DFT results

When CdMn7O12 (space group Im-3) is calculated with r2SCAN+U, the volume is 10.1 A^3/atom.

We ran r2SCAN on stishovite (SiO2) (space group P4_2/mnm, tetragonal) and found that its volume is 7.8 A^3/atom. Experiment gives it a volume of 7.77 Å³/atom (diffraction).

We ran r2SCAN on MgPtSn (space group P-62m, hexagonal) and found that its volume is 19.1 A^3/atom.

We ran HSE06 on ordered HgGa2Ge0.5Si0.5P4 (space group P2, monoclinic) and found that its volume is 21.1 A^3/atom.

We ran r2SCAN on Ba3InAsP2 (space group Cmce, orthorhombic) and found that its volume is 33.4 A^3/atom.

We ran r2SCAN on Mn2FeAl (space group Imm2, orthorhombic) and found that its volume is 12.9 A^3/atom.

When Si3H4 (space group P2_1/m, monoclinic) is calculated with r2SCAN, the volume is 16.1 A^3/atom.

We ran r2SCAN on Ca2P (space group R-3m, rhombohedral) and found that its volume is 34.0 A^3/atom.

When ordered TlTa0.5Nb0.5O3 (space group Imma, orthorhombic) is calculated with HSE06, the volume is 15.1 A^3/atom.

When 1T-NbTe2 (space group P-3m1, trigonal) is calculated with vdW-DF-cx, the volume is 25.7 A^3/atom. When NbTe2 (C2/m) is measured, the volume is 26.20 Å³/atom (diffraction).

We ran HSE06+D3 on Li5Mg2Bi2Sb (space group R3m, rhombohedral) and found that its volume is 19.0 A^3/atom.

When W2S7 (space group P3m1, trigonal) is calculated with HSE06+D3, the volume is 18.6 A^3/atom.

When ordered GaGe0.75Si0.25Se (space group P-3m1, trigonal) is calculated with r2SCAN+D4, the volume is 23.9 A^3/atom.

When Hg3CdS4 (space group I-42m) is calculated with r2SCAN+rVV10, the volume is 25.4 A^3/atom.

When NbBe2C2 (space group P6_3/mmc, hexagonal) is calculated with r2SCAN, the volume is 8.6 A^3/atom.

We ran r2SCAN on Cs4AuCl3 (space group Im-3m, cubic) and found that its volume is 36.7 A^3/atom.

When RaPo (space group Pm-3m, cubic) is calculated with PBEsol, the volume is 41.4 A^3/atom.

When FePd3 (space group I4/mmm, tetragonal) is calculated with r2SCAN, the volume is 14.4 A^3/atom.

We ran r2SCAN+rVV10 on NaHf4S7 (space group R3m) and found that its volume is 20.5 A^3/atom.

When half-Heusler HfPtGe is calculated with r2SCAN, the volume is 19.3 A^3/atom.

We ran r2SCAN on Ra2LaHg2Zn (space group P4/mmm) and found that its volume is 34.8 A^3/atom.

We ran r2SCAN+U on alpha-MnTe (space group P6_3/mmc, hexagonal) and found that its volume is 25.4 A^3/atom. Experimentally, MnTe (P63/mmc) has a volume of 25.25 Å³/atom (diffraction).

We ran r2SCAN on Y2Co3Al9 (space group Cmcm, orthorhombic) and found that its volume is 15.5 A^3/atom. As measured, it has a volume of 15.83 Å³/atom (diffraction).

When CdV2O4 (space group I4_1/a, tetragonal) is calculated with r2SCAN+U, the volume is 11.8 A^3/atom. Measurements on CdV2O4 (Fd-3m) find a volume of 11.74 Å³/atom (diffraction).

When Y2C3 (space group I-43d, cubic) is calculated with r2SCAN, the volume is 14.0 A^3/atom.

We ran r2SCAN+U on Ti2O3 (space group Pbca, orthorhombic) and found that its volume is 10.7 A^3/atom. In the lab, Ti2O3 (R-3c) shows a volume of 10.53 Å³/atom (diffraction).

When In3Se4 (space group C2/m, monoclinic) is calculated with r2SCAN, the volume is 28.1 A^3/atom.

When Ca2MgBi2 (space group Pm, monoclinic) is calculated with r2SCAN+rVV10, the volume is 30.7 A^3/atom.

When HfIr3H (space group P4/mmm) is calculated with r2SCAN, the volume is 12.7 A^3/atom.

When YB (space group R-3m, rhombohedral) is calculated with r2SCAN+rVV10, the volume is 17.1 A^3/atom.

When K2NaAl3Sn15 (space group P1, triclinic) is calculated with r2SCAN+rVV10, the volume is 32.1 A^3/atom.

When Cs2TlInSb2 (space group P-1, triclinic) (spin polarization neglected) is calculated with r2SCAN+rVV10, the volume is 38.9 A^3/atom.